Formula, Symmetry, Case, Functional, Remark, Result, experiment
Sn7Ge, P-43m, -, PBE, -, electronic DOS in a window of about ±0.4 eV centered on the Fermi energy 0.120 states/eV per atom, -
MnP-type NiSi, -, "(001) surface, 8.4 Å thick layer", LDA, -, work function φ 4.53 eV, NiSi (Pnma): work function = 4.82 eV
Hf3Ru3BiAs2, P3, -, PBEsol, -, a 6.719 Å; unit-cell parameter c 3.932 Å; crystal density 12.93 g/cm³; average nearest-neighbour interatomic distance 2.608 Å; mean interatomic distance between arsenic and its 9 nearest neighbouring atoms 2.628 Å, -
TiAs, P63/mmc, "(11-20) surface, 5.5 Å film", PBE, -, average nearest-neighbour interatomic distance 2.467 Å; distance between the top and bottom atomic planes of the slab 4.073 Å; min. internuclear distance 2.425 Å, -
Ru7Rh3, P3m1, "Fe-on-Rh substitution (FeRh) (site 2 of 3), x_Fe = 11.1%", PBEsol, -, electronic DOS in a window of about ±0.4 eV centered on the Fermi energy 0.942 states/eV per atom; spin polarisation of the electronic states near the Fermi level 2.36 %; net magnetic moment of the simulation cell (spin only) 1.517 μ_B; maximum atom-resolved spin moment 2.271 μ_B, -
CuSe, P4/nmm, "neutral Se interstitial, 32-atom cell", PBE+D3(BJ), -, max. displacement of host atoms 2.178 Å, -
Mg2SnPBr3, P4/mmm, -, MACE-MPA-0 (machine-learned potential), -, volume per atom 26.2 Å³/atom, -
ordered Cd0.5Zn0.5O, P3m1, "Ag-on-Cd substitution (AgCd) (site 2 of 2), on 1 of 8 sublattice sites", HSE06+D3(BJ), -, calculated electronic gap between occupied and empty levels 0.000 eV; net magnetic moment of the simulation cell (spin only) 1.013 μ_B; maximum atom-resolved spin moment 0.290 μ_B, -
β-AlGaO3, -, "(100) surface, 5.2 Å thick layer", PBE, -, average nearest-neighbour interatomic distance 1.853 Å; distance between the top and bottom atomic planes of the slab 3.879 Å; min. internuclear distance 1.770 Å, -
Li6TaNb2O6, P-31m, -, PBEsol, doubtful: the cell and its end members may not have kept one structure, formation energy referenced to the P-3m1 phases of Li2TaO2 and Li2NbO2 -1.302 meV atom⁻¹, -
ordered Sc0.5Al0.5N, I41/amd, "(001) surface, 4.2 Å thick layer", PBEsol, -, ionization potential (IP) 3.68 eV, -
CaLaCd2, Fm-3m, "(110) surface, 5.4 Å thick layer", PBE+D4, -, work function φ 3.12 eV, -
ordered Hg0.8Zn0.2Te, R3m, "(11-20) surface, 6.8 Å thick layer", HSE06, -, calculated Eg 1.52 eV, -
Ba3Sr2CdO6, Pmmm, -, PBEsol, -, calculated Eg 0.85 eV, -
w-BN, -, "neutral missing B atom (VB), supercell of 48 atoms, under boron-rich conditions", LDA, doubtful: it includes the strain energy of another functional's geometry, formation energy 8.79 eV, -
WC-type NbN, P-6m2, "(11-20) surface, 7.4 Å film", PET-OMat-S (machine-learned potential), -, specific surface energy 2.75 J m-2, -
Fe2Co3, C2/m, -, PBEsol, -, a 7.827 Å; lattice parameter b 3.487 Å; unit-cell parameter c 5.532 Å; crystal density 8.933 g/cm³; average nearest-neighbour interatomic distance 2.450 Å; interaxial angle β in the conventional cell 134.7 deg, -
MgSn2O4, Imma, "neutral missing Mg atom (VMg), 28-atom simulation cell", r2SCAN, -, calculated largest energy gap near the Fermi level 0.937 eV; calculated electronic gap between occupied and empty levels 0.000 eV, -
Ga3AlO6, Cm, "S substituting for O (site 2 of 6), 1 in 18", PBE, -, calculated largest energy gap near the Fermi level 1.462 eV; calculated electronic gap between occupied and empty levels 1.462 eV, "Al0.5Ga1.5O3 (alloy, monoclinic beta, C2/m): band gap = 5.15 eV (film, XPS energy loss onset)"
SnGeBi4Te8, Cm, -, r2SCAN, doubtful: it includes the strain energy of another functional's geometry, heat of formation -0.22 eV atom⁻¹, -
BaCu2Se2, I4/mmm, "S-on-Se substitution (SSe), on 1 of 10 sublattice sites", r2SCAN, -, a 4.027 Å; unit-cell parameter c 13.12 Å; mean distance between the dopant and its 4 nearest neighbours 2.366 Å; volume change per atom -1.083 %, -
alpha-Ta2C, -, "neutral missing C atom (VC), 27-atom simulation cell", r2SCAN, -, electronic DOS in a window of about ±0.4 eV centered on the Fermi energy 0.357 states/eV per atom, -
Ag2InGaTe4, I-4, "Sn-on-Ga substitution (SnGa), on 1 of 5 sublattice sites", PET-OMat-S (machine-learned potential), -, substitution energy 0.73 eV, -
KBiS2, R-3m, "(11-20) surface, 12.3 Å thick layer", PBEsol, -, specific surface energy 0.40 J m-2, -